formula  symmetry  measured  method  bulk modulus [GPa]
cubic HgF₂ (mercuric fluoride)  Fm3̄m, No. 225  bulk modulus 94.4 GPa (powder, high-pressure X-ray diffraction)  LDA  119
cubic Co (cobalt)  Fm3̄m, No. 225  bulk modulus 182 GPa (300 K)  PBEsol  242
Al3PAs2  I-4m2  -  PBE  72
hexagonal NaCl (sodium chloride)  P6₃/mmc, No. 194  NaCl (halite, Fm-3m): bulk modulus 24.7 GPa (298 K, adiabatic, Voigt-Reuss-Hill average)  PBEsol  20